First-principles data

[RPBE] fcc Co: net magnetic moment μ = 1.68 Bohr magnetons per atom [measured: saturation moment per atom 1.7 μB (fcc, bulk phase value)]
[AM05] Mn₂V₂O₇ (space group No. 12): net magnetic moment μ = 0.91 Bohr magnetons per atom
[HSE] 1T-CrTe₂: net magnetic moment μ = 0.88 Bohr magnetons per atom [measured: saturation moment per atom 0.5667 μB]
[GGA-PBE] CsVBr₃ (space group No. 194), (11-20) surface plane, film thickness 7.5 Å (remark: not the ground state): net magnetic moment μ = 0.60 Bohr magnetons per atom
[GGA-PBE] C1b MnPtSb, (110) surface plane, film thickness 6.6 Å: net magnetic moment μ = 1.35 Bohr magnetons per atom
[r²SCAN] VWO4 (space group Pc): net magnetic moment μ = 0.17 Bohr magnetons per atom
[r²SCAN] Fe4Co (space group I4/m), (110) surface, 13.5 Å film: net magnetic moment μ = 2.61 Bohr magnetons per atom
[HSE] Li₄MnFe₃As₄O₁₆ (space group No. 6) (remark: not the ground state): net magnetic moment μ = 0.61 Bohr magnetons per atom
[HSE] trirutile CoTa₂O₆, (001) surface plane, film thickness 9.0 Å: net magnetic moment μ = 0.33 Bohr magnetons per atom
[GGA-PBEsol] BaMnAu₂ (space group No. 123), (110) surface plane, film thickness 4.9 Å: net magnetic moment μ = 1.19 Bohr magnetons per atom
[r²SCAN] FePdPb4 (space group I422): net magnetic moment μ = 0.47 Bohr magnetons per atom
[GGA-PBE] CoCu (space group No. 10): net magnetic moment μ = 0.78 Bohr magnetons per atom
[GGA-PBE] MnCoPd₂ (space group No. 47): net magnetic moment μ = 1.59 Bohr magnetons per atom
[rev-vdW-DF2] AgCrP2Se6 (space group C2), sheet, 2 layers: net magnetic moment μ = 0.30 Bohr magnetons per atom
[GGA-PBE] 1T-VTe2 (space group P-3m1): net magnetic moment μ = 0.25 Bohr magnetons per atom
[LDA] Ra, slab model of the (110) surface, around 11 angstroms thick, outermost radium swapped out for molybdenum: net magnetic moment μ = 0.00 Bohr magnetons per atom